Calculated properties

Calculations on orthorhombic Sc4As3Te [Cmmm] with HSE06 hybrid DFT yield a volume per atom of 21.5 Å^3/atom.

Calculations on tetragonal HfPd5Zn [P4/mmm] with r2SCAN meta-GGA yield an E_form of -0.63 eV per atom.

With rVV10, we obtain for trigonal ordered In0.5Ga0.5Se [P3m1] (under 1 GPa) a volume per atom of 27.2 Å^3/atom.

With DFT (PBEsol), we obtain for trigonal ScSnIO6 [P312] an E_form of -1.49 eV per atom.

With mBEEF, we obtain for orthorhombic LaInTe2 [Amm2] (remark: doubtful: the gap is so narrow that the bands may be crossed or inverted) a theoretical minimum direct band gap of 0.318 eV.

With HSE06 hybrid DFT, we obtain for trigonal ordered GeSSe0.5Te0.5 [P3m1] (in the unit cell of Sn2S2SeTe) a theoretical bandgap of 0.00 eV.

Calculations on monoclinic AgBS2 [C2/c] ((001)-plane biaxial strain: -3%) with DFT-LDA yield a volume per atom of 17.3 Å^3/atom.

Experiment gives unstrained NiO (NaCl type, rhombohedrally distorted, R-3m) a = 4.18 Å. Experiment gives unstrained NiO (trigonal, R-3m) a density of 6.79 g/cm³ (296 K, X-ray density). Calculations on rhombohedral nickel monoxide [R-3m] (-1% strain applied along the [1-100] axis) with DFT (PBEsol) yield an a-axis lattice constant of 2.903 angstrom, a length of lattice vector c of 7.119 angstrom, a D_calc of 7.113 g cm⁻³, an average nearest-neighbor distance of 2.054 angstrom, a distance from nickel to the closest atom in its first coordination shell of 2.054 angstrom and a largest Ni–ligand distance in the first coordination shell of 2.061 angstrom.

Calculations on tetragonal BaFeRhP2 [I-4m2] with r2SCAN meta-GGA yield an a-axis lattice constant of 3.875 angstrom, a length of lattice vector c of 12.59 angstrom, a D_calc of 6.289 g cm⁻³, an average nearest-neighbor distance of 2.489 angstrom, a distance from barium to the closest atom in its first coordination shell of 3.374 angstrom and a largest Ba–ligand distance in the first coordination shell of 4.328 angstrom.

With WC, we obtain for tetragonal Sc2MnAgC [P4/mmm] (remark: doubtful: it includes the strain energy of another functional's geometry) an E_form of -0.39 eV per atom.

With r2SCAN meta-GGA, we obtain for orthorhombic ordered Zn0.5Hg0.5Se [Cmmm] a D_calc of 6.438 g cm⁻³, an average nearest-neighbor distance of 2.506 angstrom, an a-axis lattice constant of 9.834 angstrom, a b-axis length of 10.66 angstrom, a length of lattice vector c of 4.172 angstrom and a mean separation ⟨d⟩ between mercury and its 4 closest neighbors of 2.672 angstrom.

Calculations on orthorhombic CoAuIn [Imma] with HSE06 hybrid DFT yield an E_form of 0.32 eV per atom.

With PET-OMAD-S (machine-learned potential), we obtain for InGaAl2P4 [P-4m2] an E_form of -0.42 eV per atom.

Calculations on rhombohedral ordered Sr1.75Ca0.25N [R3m] with r2SCAN meta-GGA yield a frequency of the lowest Γ-point optical mode (negative values denote imaginary frequencies) of 89.62 cm-1.

Calculations on triclinic MgBeGe2As3P [P1] with DFT (PBEsol) yield a mean separation ⟨d⟩ between arsenic and its 4 closest neighbors of 2.429 angstrom.

Measurements on LaCo2B2 (I4/mmm) at ambient pressure find a resistivity of 70 μΩ cm (polycrystal, 300 K, DC four-probe). Calculations on tetragonal LaCo2B2 [I4/mmm] (under 3 GPa) with r2SCAN meta-GGA yield an intrinsic resistivity at 300 K of 21.7 micro-ohm cm.